We ran r2SCAN meta-GGA on TiZn2Ge (P4/mmm) and found that its theoretical band gap is 0.00 eV.
When skutterudite IrAs3 is calculated with HSEsol, the theoretical band gap is 0.74 eV.
We ran DFT (PBE) on LiAgGa2O4 (P3m1) and found that its theoretical band gap is 0.00 eV.
We ran optB88-vdW on Ba2SnTiO6 (P4/mmm) (applied [100]–[001] shear of +1.5%) and found that its theoretical band gap is 1.99 eV.
When WS2 (P-3m1) (at 3 GPa) is calculated with DFT (PBEsol), the theoretical band gap is 0.00 eV. In the lab, WS2 (layered van der Waals crystal, P63/mmc) shows a band gap of 1.4 eV (300 K, ionic liquid-gated ambipolar transistor transfer curves).
When tetragonal PbTiO3 (P4mm) is calculated with r2SCAN meta-GGA, the theoretical band gap is 2.29 eV.
When SnGeBi4Se8 (C2/m) is calculated with PBE0 (remark: doubtful: the step to a band edge, which was taken from another method's bands, may not hold here), the theoretical band gap is 1.21 eV.
When AgAu3O2 (R-3m) (+1.5% biaxial strain in the (0001) plane) is calculated with HSE06@PBE, the theoretical band gap is 1.65 eV.
We ran DFT (PBE) on anatase TiO2 (I4_1/amd) and found that its theoretical band gap is 2.05 eV. In the lab, it shows a band gap of 3.2 eV (anatase, bulk).
We ran DFT (PBE) on a two-dimensional structure of SnGeS4 and found that its theoretical band gap is 0.98 eV.
We ran DFT (PBE) on CuCrO2 (R-3m) (remark: not the ground state) and found that its theoretical band gap is 1.05 eV. Experimentally, it has a band gap of 3.2 eV.
We ran r2SCAN+D3(BJ) on W2Mo2S5Se3 (P3m1) (under biaxial strain of +2.4% in the (0001) plane) and found that its theoretical band gap is 0.00 eV.